Calculated properties

MnCo6Pt in P4/mmm, #123, under uniaxial strain of -2% in the [110] direction by PET-OMat-S (machine-learned potential) → energy relative to the unstrained cell 3.043 meV/atom, uniaxial stress, positive in tension -2.990 GPa
tetragonal SrTiO3 in I4/mcm, #140 by revPBE → volume 12.4 Å³ per atom [expt.: volume 11.84 Å³/atom (diffraction)]
ordered KTa0.5Nb0.5O3 in Fm-3m, #225 by PBE → volume 13.0 Å³ per atom
ordered Ge0.5Si2.5N4 in Pm, #6, -1% equibiaxial strain in (001) by HSE06@PBE → computed band gap 5.72 eV
ordered Hf0.5Ti0.5Ge0.5Si0.5O4 in I-4m2, #119, at 10 gigapascals by PBEsol → volume 10.3 Å³ per atom
hexagonal WC in P-6m2, -2% biaxial strain in the (0001) plane by PBE → density of states within about 0.2 eV of the Fermi level 0.130 states/eV per atom, energy relative to the unstrained cell 24.26 meV/atom, mean in-plane stress, positive in tension -19.02 GPa
monoclinic Ba2BiTaO6 by PBE (remark: doubtful) → hole mass (harmonic mean over directions) 0.435 m_e
defect chalcopyrite CdGa2Te4 by HSE06@PBE → computed band gap 1.66 eV
ordered W0.5Mo0.5S0.5Se1.5 in P3m1, #156, under uniaxial strain of +2% in the [11-20] direction by rSCAN → computed smallest direct gap 0.973 eV
ordered Ga0.75Al0.25N in Cm, #8, +1% equibiaxial strain in (001) by PBE0@PBE → computed smallest direct gap 3.833 eV [expt.: Ga0.75Al0.25N (alloy, P63mc): band gap 3.95 eV (film, 106 nm, 300 K, spectroscopic ellipsometry)]
NaLiMg2Pd2H6 in P-3m1 by revPBE → density of states within about 0.4 eV of the Fermi level 0.126 states/eV per atom
ordered Ge0.125Si0.875 in C2/m, #12, +1.5% (010) biaxial strain, out-of-plane dimension fixed by PBEsol → energy relative to the unstrained cell 6.206 meV/atom, mean in-plane stress, positive in tension 3.167 GPa
Cs2IBr in Fm-3m, +1.6% biaxial strain in the (001) plane by LAK → volume 46.2 Å³ per atom
MgMnO2 in P4/mmm by LDA (remark: not the ground state; doubtful: it includes the strain energy of another functional's geometry) → formation energy -1.99 eV per atom
Al4B4N7As in Pm, #6 by rVV10 → density 2.673 g/cm³, mean distance to the nearest neighbour 1.605 Å, lattice constant a 6.986 Å, lattice constant b 2.896 Å, lattice constant c 9.969 Å, β of the conventional cell 93.36 °
TaPbSe2 in P-6m2, #187, under uniaxial strain of -2% in the [11-20] direction by SevenNet-l3i5 (machine-learned potential) → volume 24.4 Å³ per atom [expt.: unstrained TaPbSe2 (P-6m2): volume 23.96 Å³/atom (diffraction)]
rutile WO2 by LAK → density of states within about 0.2 eV of the Fermi level 0.265 states/eV per atom
ScInO3 in R32, #155 by r²SCAN → hole mass (harmonic mean over directions) 1.413 m_e, shear modulus (Hill average) 75.48 GPa, Young's modulus (Hill average) 199.2 GPa, elastic constant C11 308.1 GPa, elastic constant C12 157.7 GPa
Re3B in Cmcm, #63, at 6 gigapascals by PBEsol → density of states within about 0.2 eV of the Fermi level 0.547 states/eV per atom
ordered Hg0.625Zn0.375S0.875Se0.125 in P3m1, #156, -1.5% equibiaxial strain in (11-20) by HSE06 (remark: doubtful: the step to a band edge, which was taken from another method's bands, may not hold here) → computed band gap 0.33 eV
TiSi3O8 in P3m1, #156 by LDA → computed smallest direct gap 4.281 eV
SnGeSi2O8 in Immm, -2% uniaxial strain along [100] by PBEsol → hole mass (harmonic mean over directions) 1.323 m_e, energy relative to the unstrained cell 5.452 meV/atom, uniaxial stress, positive in tension -9.272 GPa
ordered Ge0.5Si0.5O2 in Cmmm, #65, at 3 gigapascals by PBEsol → lowest optical phonon at the zone centre (negative if imaginary) 177.2 cm⁻¹, mean electronic relative permittivity 3.854
TaNbC in P3m1 by LDA → volume 13.5 Å³ per atom
Re2Al in I4/mmm, #139 by PBEsol → density of states within about 0.2 eV of the Fermi level 0.448 states/eV per atom, mean Fermi velocity 4.881 10⁵ m/s
γ-Si3N4 in Fd-3m, #227 by BLYP → mean electronic relative permittivity 5.107 [expt.: Si3N4 (amorphous): electronic permittivity 3.8]
CaMg2PBi in P3m1 by PBEsol → computed smallest direct gap 0.631 eV
wurtzite GaN in P63mc, at 8 GPa by HSE06@PBE → computed band gap 3.53 eV [expt.: GaN (2H, P63mc) at ambient pressure: band gap 3.39 eV (300 K)]
HgInGaTe4 in I-4, #82, +2.25% (001) biaxial strain, out-of-plane dimension fixed by r²SCAN → mean electron effective mass 0.11 electron masses
Li3PS2Se2 in Fmm2, #42 by PBEsol → mean electron effective mass 0.66 electron masses
NaAuSe in Cmme, #67 by rev-vdW-DF2 (remark: doubtful: it includes the strain energy of another functional's geometry) → formation energy -0.39 eV per atom
Nb2O5 in I4/mmm, #139 by PBE → formation energy -2.61 eV per atom [expt.: Nb2O5 (phase not stated): formation enthalpy -1940 kJ/mol (298 K)]